Calculated properties

PBE+D3+SOC run on ordered Sn0.5Ge0.5S2, freestanding sheet finished: CBM depth below vacuum = 5.4 eV
PBE run on (11-20)-oriented rhombohedral Ru2NiCu surface [R-3m], 3.9 Å thick film finished: surface energy σ = 2.6 J/m^2
LAK run on L21 NbFe2Al, neutral Nb_Al, 32-atom simulation cell (remark: doubtful: the moment doesn't fit the electron count, so bands are partly filled on this k-mesh) finished: net spin magnetization integrated over the cell = 29.64 Bohr magnetons, largest local spin magnetic moment μ_spin = 2.552 Bohr magnetons
PBEsol run on (100)-oriented tetragonal InGa2Sb3 surface [I-4m2], 4.4 Å thick film finished: ionization potential (IP) = 4.8 eV
PBE+D3(BJ) run on Hg2AsI [R3m], sheet, 1 layer finished: formation energy per atom = 0.0 eV atom⁻¹
LDA run on trigonal platinum(IV) sulfide [P-3m1], freestanding sheet, layer count 3 finished: calculated energy gap = 0.5 eV; vs measured: PtS2 (P-3m1): optical gap = 1.6 eV (nanostructure, 1 layer)
PBE run on Al2TeSe, sheet (remark: doubtful: it includes the strain energy of another functional's geometry) finished: formation energy per atom = -0.5 eV atom⁻¹
LDA run on Ta3Ga2, slab model of the (100) surface, ≈10 Å thick, Ga → Pb substitution at the outermost Ga sites finished: work function = 4.4 eV
rSCAN run on rhombohedral ordered Ge0.75Si0.25 [R3m], Sb_Ge (next to 1 Ge and 3 Si), 1/21 substitution (remark: doubtful: it includes the strain energy of another functional's geometry) finished: substitutional energy = 1.1 eV
PBEsol run on WSiC2 [P63mc], (11-20) surface, 4.6 Å film finished: surface energy σ = 2.0 J/m^2
vdW-DF-C09 run on (100)-oriented tetragonal strontium hafnate surface [I4/mcm], 5.7 Å thick film finished: CBM depth below vacuum = 1.2 eV
PBE run on delafossite PdCoO2 finished: average electron speed at the Fermi level = 4.419 10⁵ m/s
r2SCAN run on NiSi, (001) film, about 9 Å thick, with Fe for the outermost Ni (remark: doubtful) finished: work function = 4.7 eV
PBEsol run on chalcopyrite copper gallium disulfide [I-42d], neutral H_i, 32-atom simulation cell (remark: doubtful: the moment doesn't fit the electron count, so bands are partly filled on this k-mesh) finished: net spin magnetization integrated over the cell = 0.778 Bohr magnetons, largest local spin magnetic moment μ_spin = 0.144 Bohr magnetons
optB88-vdW run on (001)-oriented rock-salt niobium(IV) carbide surface, 8.9 Å thick film finished: work function = 4.1 eV; vs measured: NbC (Fm-3m): work function = 3.8 eV
LDA run on alpha-titanium(III) chloride [R-3], freestanding sheet, 1-layer finished: work function = 5.3 eV
PBEsol run on vanadium dioxide, slab model of the (100) surface, ≈11 Å thick, O → Se substitution at the outermost O sites finished: work function = 5.1 eV
PBE run on rhombohedral Cd3ZnTeSe3 [R3m] finished: volume = 30 A^3/atom
HSE06@PBE run on Y2O3 [P-421c] finished: calculated smallest direct gap = 5.032 eV; vs measured: Y2O3 (cubic, Ia-3): band gap = 5.6 eV
MACE-MPA-0 (machine-learned potential) run on ScNb [P-6m2] finished: formation energy per atom = 0.2 eV atom⁻¹
optB86b-vdW run on monoclinic Mo3S4SeTe [Cm], freestanding sheet, 1-layer (remark: doubtful) finished: CBM depth below vacuum = 4.0 eV
PBE+D3(BJ) run on monoclinic gallium(II) telluride finished: average spacing between adjacent layers = 7.266 Å
PBE run on InAlPAs [R3m], (11-20) surface, 4.1 Å film finished: CBM depth below vacuum = 3.6 eV
PET-MAD-S 1.6 (machine-learned potential) run on Rb2LiRhCl6 [P-3m1], (10-10) surface, 11.9 Å film finished: surface energy σ = 0.2 J/m^2
LDA run on rhombohedral BiSbSTe2 [R3m], freestanding sheet, layer count 2 (remark: doubtful) finished: ionization potential (IP) = 4.5 eV
PBEsol run on Bi3SbSe2Te4, neutral V_Te (next to 1 Bi and 2 Sb) in a sheet, 20-atom simulation cell (remark: doubtful) finished: CBM depth below vacuum = 4.8 eV
LDA run on Ga2GeTe [R3m], (11-20) surface, 8.3 Å film finished: surface energy σ = 0.6 J/m^2
PBE+D3 run on boron phosphide, slab model of the (110) surface, ≈8 Å thick, P → As substitution at the outermost P sites finished: CBM depth below vacuum = 4.8 eV
MACE-MPA-0 (machine-learned potential) run on (10-10)-oriented trigonal CoNi2Si6 surface [P-3m1], 6.5 Å thick film finished: surface energy σ = 1.4 J/m^2
PBE+D3(BJ) run on hexagonal ordered Na0.75Li0.25S [P-6m2] finished: hole effective mass (harmonic mean over directions) = 0.856 m0
PBE+D3(BJ) run on Bi2Te3 [R-3m], sheet, 1 layer finished: CBM depth below vacuum = 4.3 eV; vs measured: Bi2Te3 (R-3m): electron affinity = 5.2 eV
PBE run on delta′-NbN [P63/mmc] finished: volume = 11 A^3/atom; vs measured: volume = 10.55 Å³/atom (diffraction)